Simulation summary

CHGNet 0.3.0 (machine-learned potential) run on MnFePt6 (space group P4/mmm), +1% biaxial strain in the (100) plane finished: volume per atom = 15.0 Å³/atom
PBEsol run on rammelsbergite (NiAs2) finished: volume per atom = 16.0 Å³/atom; vs experimental value: volume 16.29 Å³/atom (diffraction)
PBEsol run on GaFe3Zr2 (space group No. 194), (10-10) biaxial strain, ε = +0.8% finished: volume per atom = 14.4 Å³/atom
PET-OMAD-S (machine-learned potential) run on AlB2P3 (space group No. 156), uniaxially strained by -0.5% along [0001] finished: volume per atom = 14.1 Å³/atom
SevenNet-l3i5 (machine-learned potential) run on LuLaO3 (space group No. 62), uniaxially strained by -1.5% along [010] finished: volume per atom = 14.6 Å³/atom
PBEsol run on zeta phase Zn13Fe, (001) biaxial strain, ε = +1% finished: volume per atom = 13.9 Å³/atom; vs experimental value: unstrained Zn13Fe (C2/m): volume 14.66 Å³/atom (293 K, diffraction)
r2SCAN run on thortveitite-type In2Ge2O7 (space group C2/m) finished: volume per atom = 13.0 Å³/atom; vs experimental value: volume 12.73 Å³/atom (300 K, diffraction)
r2SCAN run on selenospinel Rh2CuSe4, (001) biaxial strain, ε = +0.8% finished: volume per atom = 19.7 Å³/atom